Simulation summary

B2NP (P-6m2), at 4.5 GPa / PBE+D3(BJ) / volume: 10.9 Å^3/atom
Co4InBi (P-6m2) / MACE-MPA-0 (machine-learned potential) / volume: 14.5 Å^3/atom
α-Zr (P63/mmc) / DFT-PBE / volume: 23.4 Å^3/atom; vs measured: volume 23.28 Å³/atom (diffraction)
rock-salt MgS, (001) biaxial strain, ε = +1% / PET-OMAD-S (machine-learned potential) / volume: 17.6 Å^3/atom; vs measured: unstrained MgS (Fm-3m): volume 17.61 Å³/atom (diffraction)